Computed values

NaCdInCl6 in P312 by r2SCAN → theoretical band gap 4.03 eV
orthorhombic Pd2V in Immm, (010) biaxial strain, ε = +2% by HSE06 → volume 14.1 Å³/atom; vs measured: unstrained Pd2V (Immm): volume 14.18 Å³/atom (diffraction)